## In2V2O7 (No. 12)
vdW-DF-cx results
net spin moment: 0.18 μB/atom

## Ba3Mg2Zn (P4/mmm), Cd substituting for Zn, 1 in 4
optB88-vdW results
electronic density of states near the Fermi level (within about 0.4 eV): 0.955 states/eV per atom

## ordered In0.75Al0.25As (No. 166), neutral aluminum-on-indium antisite (site 1 of 2), relative to the pure elements, supercell of 32 atoms
rSCAN results
remark: doubtful: it includes the strain energy of another functional's geometry
energy of formation: -0.08 eV

## CeRuSn (C2/m)
DFT-r2SCAN results
cell length a: 11.83 Å
cell parameter along the b axis: 4.826 Å
c lattice constant: 5.002 Å
theoretical density: 8.707 g/cm3
mean nearest-neighbor separation: 2.412 Å
conventional unit cell angle β: 106.0 degrees
lab value: a = 11.565, b = 4.753, c = 10.23 Å (monoclinic, doubled CeCoAl-type superstructure, single crystal, 297 K, single-crystal X-ray diffraction, on the paper's own axes)

## TaPt(110) (No. 123), 5.9 Å thick
r2SCAN+SOC results
γ_surf: 2.69 J/m²

## AsSeS (No. 1), neutral selenium vacancy (site 2 of 2), relative to the pure elements, supercell of 36 atoms
r2SCAN+D4 results
energy of formation: 0.25 eV

## KRhF6(11-20) (No. 148), 7.5 Å thick
DFT-PBEsol results
net spin moment: 0.25 μB/atom

## Rh2B, (001) film, about 8 Å thick, with Au for the outermost Rh
DFT-PBEsol results
mean nearest-neighbor separation: 2.050 Å
thickness between the outermost atoms: 6.509 Å
distance from a substituted site to the nearest host atom in the film: 2.083 Å

## SrMg5TeSe5 (No. 1)
DFT-HSE06 results
atomic volume: 23.0 Å³ per atom

## alpha-NdB3O6(100), 7.9 Å thick
DFT-PBEsol results
conduction band minimum below the vacuum level: 4.82 eV

## Cd6S5Se (No. 47)
TASK results
theoretical widest DOS gap near the Fermi level EF: 0.986 eV
theoretical energy separation between the highest filled and lowest empty states: 0.986 eV

## Au5Al(10-10) (No. 189), 8.6 Å thick
DFT-PBEsol results
electronic density of states near the Fermi level (within about 0.2 eV): 0.330 states/eV per atom

## Zn2BiSbO6 (R-3), Se substituting for O, 1 in 18
DFT-PBEsol results
substitution energy: 2.62 eV

## LaNbO4 (No. 88), gallium-for-niobium substitution, on 1 of 8 sublattice sites
DFT-r2SCAN results
cell length a: 5.398 Å
c lattice constant: 11.66 Å
average distance from the dopant site to its 4 nearest neighbors: 1.861 Å
lattice volume change on a per-atom basis: 0.030 %

## ScPtGaAl, (110) surface slab, thickness ≈ 12 Å, indices referred to the ordered cell, Lu substituted for the outermost Sc
DFT-HSE06 results
electronic density of states near the Fermi level (within about 0.2 eV): 0.370 states/eV per atom

## Ba3WO6 (No. 12)
MS-PBEl results
remark: doubtful: it includes the strain energy of another functional's geometry
heat of formation: -2.61 eV/atom